DFT results

When LaYAl2O6 in R32, rhombohedral (+0.8% biaxial strain in the (0001) plane) is calculated with PBEsol, the unit-cell parameter a is 5.357 Å, the unit-cell parameter c is 12.81 Å, the theoretical density is 5.909 g/cm3, the average nearest-neighbor distance ⟨dNN⟩ is 1.994 Å, the minimum first-shell coordination distance d_min of Y is 2.284 Å and the maximum first-shell Y–neighbour separation r_max is 2.284 Å. When NbVSiGe in Pmm2 (at 10 GPa) is calculated with PBEsol, the unit-cell parameter a is 3.078 Å, the unit cell dimension b is 7.904 Å, the unit-cell parameter c is 4.634 Å, the theoretical density is 7.205 g/cm3 and the average nearest-neighbor distance ⟨dNN⟩ is 2.544 Å. We ran PBE on Pt2NiGe2 in Amm2 (at 2.5 GPa) and found that its unit-cell parameter a is 7.514 Å, its unit cell dimension b is 3.422 Å, its unit-cell parameter c is 11.90 Å, its theoretical density is 12.90 g/cm3 and its average nearest-neighbor distance ⟨dNN⟩ is 2.488 Å. We ran r²SCAN+D3(BJ) on MgSn5O6 in Cm, monoclinic (at 10 GPa) and found that its unit-cell parameter a is 9.926 Å, its unit cell dimension b is 5.225 Å, its unit-cell parameter c is 6.750 Å, its theoretical density is 6.840 g/cm3, its average nearest-neighbor distance ⟨dNN⟩ is 2.077 Å and its minimum first-shell coordination distance d_min of O is 1.972 Å. When titanium orthosilicate (TiSiO4) in F-43m, cubic is calculated with PBE, the unit-cell parameter a is 7.949 Å, the theoretical density is 1.851 g/cm3 and the average nearest-neighbor distance ⟨dNN⟩ is 1.662 Å. When YSc3In3N7 in I4mm, tetragonal is calculated with PBE, the unit-cell parameter a is 3.305 Å, the unit-cell parameter c is 32.53 Å, the theoretical density is 6.226 g/cm3 and the average nearest-neighbor distance ⟨dNN⟩ is 2.275 Å. When MoCr3O8 in P2/m, monoclinic (-0.8% uniaxial strain along [001]) is calculated with PBEsol, the unit-cell parameter a is 4.536 Å, the unit cell dimension b is 2.882 Å, the unit-cell parameter c is 8.951 Å, the theoretical density is 5.392 g/cm3, the average nearest-neighbor distance ⟨dNN⟩ is 1.890 Å and the minimum first-shell coordination distance d_min of Mo is 1.898 Å. We ran PBE on cupric oxide (CuO) in P42/mmc, tetragonal (-0.75% biaxial strain in the (001) plane) and found that its unit-cell parameter a is 2.935 Å, its unit-cell parameter c is 5.209 Å, its theoretical density is 5.887 g/cm3, its average nearest-neighbor distance ⟨dNN⟩ is 1.962 Å, its minimum first-shell coordination distance d_min of Cu is 1.962 Å and its maximum first-shell Cu–neighbour separation r_max is 1.962 Å. Experiment gives unstrained CuO (tenorite, C2/c) a density of 6450 kg/m³, or 6.45 g/cm³. We ran LDA on Si2CO6 in C2, monoclinic and found that its unit-cell parameter a is 7.473 Å, its unit cell dimension b is 4.802 Å, its unit-cell parameter c is 5.044 Å, its theoretical density is 3.013 g/cm3, its average nearest-neighbor distance ⟨dNN⟩ is 1.479 Å and its conventional unit cell angle β is 91.25 deg. When V6PtSi in Pm-3, cubic is calculated with PBE, the unit-cell parameter a is 4.761 Å, the theoretical density is 8.137 g/cm3 and the average nearest-neighbor distance ⟨dNN⟩ is 2.422 Å. When Sb in Pm-3m (started as R-3m) is calculated with PBE+D3(BJ), the unit-cell parameter a is 3.053 Å, the theoretical density is 7.105 g/cm3, the average nearest-neighbor distance ⟨dNN⟩ is 3.053 Å and the shortest Sb–X distance (X any atom) is 3.053 Å. In the lab, Sb (Pm-3m) shows a = 3.16 Å (diffraction). In the lab, Sb (grey, R-3m) shows a density of 6.69 g/cm³. We ran PBE+U on LiSrV2F11 in I4/m, tetragonal and found that its unit-cell parameter a is 7.918 Å and its unit-cell parameter c is 10.77 Å.